Calculated properties

At the GW (G0W0@PBE) level, WSSe (P-6m2) shows a theoretical bandgap of 1.2 eV. In experiments on WSSe (P3m1), the optical gap is 1.9 eV (film, 1 layer, 0 K, photoluminescence).